First-principles data

MACE-MPA-0+D3(BJ) (machine-learned potential) run on aluminum chloride (#12), under 2 GPa pressure finished: average volume per atom = 21 Å³ per atom [measured: AlCl3 (C2/m) at ambient pressure: volume 22.09 Å³/atom (diffraction)]
DFT-PBEsol run on LiSbS₂ (#15) finished: average volume per atom = 20 Å³ per atom